[PBEsol+U] CrO2Sr [P4/mmm, tetragonal]: net spin moment = 0.00 μ_B/atom
[DFT (PBEsol)] CoFe2Pt [Pmmm, orthorhombic]: net spin moment = 1.82 μ_B/atom
[DFT (PBEsol)] CrN2W [P-3m1, trigonal], with the lattice vectors of WMoN2: net spin moment = 0.33 μ_B/atom
[PBE+D3(BJ)] PtTe4Ti [P2/m, monoclinic]: net spin moment = 0.04 μ_B/atom
[DFT (PBEsol)] CoMnN [Pnma, orthorhombic]: net spin moment = 0.95 μ_B/atom
[SCAN] stannite-type copper manganese tin sulfide: net spin moment = 0.62 μ_B/atom; vs experiment: saturation moment per atom = 0.5875 μB (in a saturating field, 1.4 K, vibrating-sample magnetometry)
[DFT (PBE)] B6BaFe12 [R-3m, rhombohedral]: net spin moment = 1.08 μ_B/atom
[DFT (PBE)] B6Co22Sb [Fm-3m, cubic]: net spin moment = 0.89 μ_B/atom